Calculated properties

PbHgTe2 [R-3m] / optB88-vdW / density of states within about 0.2 eV of the Fermi level 0.370 states/eV per atom / mean Fermi velocity 6.234 10⁵ m/s / shear modulus (Hill average) 11.92 GPa / Young's modulus (Hill average) 32.56 GPa / elastic constant C11 55.49 GPa / elastic constant C12 33.78 GPa
ZrTiV4Si12 [P2] / TPSS / density of states within about 0.4 eV of the Fermi level 0.357 states/eV per atom
SnSi4 [Cm, no. 8], -1% biaxial strain in the (010) plane / GLLB-SC (remark: doubtful: the k-points may have missed a band edge, or a crossing of bands) / mean electron mass 0.31 electron masses
TaMoSe4 [Cm], -1% biaxial strain in the (100) plane / PBE+D3(BJ) / longest distance from Se to its first shell of neighbours 2.569 Å / strain normal to the (100) plane 0.456 %
Mn6IrFeN2 [Fm-3m, no. 225] / PW91 / net moment 0.53 μB per atom
wurtzite AlN [P6_3mc, no. 186], +0.8% uniaxial strain along [0001] / r2SCAN (remark: without LO-TO splitting) / top optical phonon 739 cm⁻¹ [observed: AlN (F-43m): highest zone-centre phonon 646 cm⁻¹ (film, infrared spectroscopic ellipsometry)]
cubic perovskite CsCdF3 [Pm-3m], -0.8% biaxial strain in the (001) plane / PBEsol / energy relative to the unstrained cell 0.357 meV/atom / mean in-plane stress, positive in tension -1.141 GPa
Gd3Si2O8Br [Ima2, no. 46] / PBE+U / net moment 1.50 μB per atom
In2PSb [P3m1, no. 156], -0.5% biaxial strain in the (11-20) plane / PBEsol / lattice constant a 4.356 Å / lattice constant c 7.184 Å / density 5.353 g/cm³ / mean distance to the nearest neighbour 2.615 Å / shortest distance from In to its first shell of neighbours 2.546 Å / longest distance from In to its first shell of neighbours 2.814 Å
ScGaN2 [P3m1, no. 156] / rSCAN (remark: doubtful: it includes the strain energy of another functional's geometry) / energy of formation -1.22 eV per atom
Pd2CoNiSn2Si2 [Pm], on the lattice of Pd2CoNiGe2Si2 / revPBE / density of states within about 0.2 eV of the Fermi level 0.237 states/eV per atom
BaAl2PbO6 [R32], at 12 GPa / PBE / change in volume -6.882 %
CdI2-type MgI2 [P-3m1], +1.12% shear strain between [1-100] and [11-20] / PBE+D3(BJ) / energy relative to the unstrained cell 0.233 meV/atom / shear stress 0.200 GPa
hexagonal WSi2, +1.6% biaxial strain in the (0001) plane / PBE (remark: without LO-TO splitting) / top optical phonon 410 cm⁻¹ [observed: WSi2 (I4/mmm): highest zone-centre phonon 450 cm⁻¹ (film, Raman scattering)]
defect chalcopyrite HgIn2Se4 / PET-MAD-S 1.6+D3(BJ) (machine-learned potential) / volume 28.6 Å³ per atom [observed: volume 28.00 Å³/atom (diffraction)]
Ta2O5 [Cmmm, no. 65], +2% uniaxial strain along [010], other dimensions held / r2SCAN+rVV10 / calculated smallest direct gap 3.283 eV [observed: unstrained Ta2O5 (Amm2): band gap 4.0 eV (powder, diffuse reflectance)]
HfSSe, atomically thin sheet, +0.75% biaxial strain in its plane / HSEsol (remark: doubtful) / ionization potential 6.21 eV
delafossite CuInO2 / GW (G0W0 from PBE) / calculated smallest direct gap 1.908 eV
TiSi [Fm-3m] / MACE-MPA-0 (machine-learned potential) / volume 16.1 Å³ per atom
NbTa2C3 [P-3m1, no. 164] / r2SCAN / volume 11.2 Å³ per atom
half-Heusler ScPtSb [F-43m, no. 216] / PBE / shear modulus (Hill average) 53.91 GPa / Young's modulus (Hill average) 139.5 GPa / elastic constant C11 171.2 GPa / elastic constant C12 83.69 GPa / elastic constant C44 61.95 GPa
hcp Ru [P6_3/mmc, no. 194], +1% biaxial strain in the (0001) plane / PBEsol / lattice constant a 2.715 Å / lattice constant c 4.225 Å / density 12.45 g/cm³ / mean distance to the nearest neighbour 2.630 Å / shortest distance from Ru to its first shell of neighbours 2.630 Å / longest distance from Ru to its first shell of neighbours 2.715 Å [observed: unstrained Ru (hexagonal close packed, P63/mmc): density 12.2 g/cm³; unstrained Ru (hexagonal, P63/mmc): a = 2.71, c = 4.28 Å]
In4AlSbAs4 [Cm, no. 8] / r2SCAN / calculated smallest direct gap 0.379 eV
SrNiMnAs2 [I-4m2] / optB88-vdW / net moment 0.59 μB per atom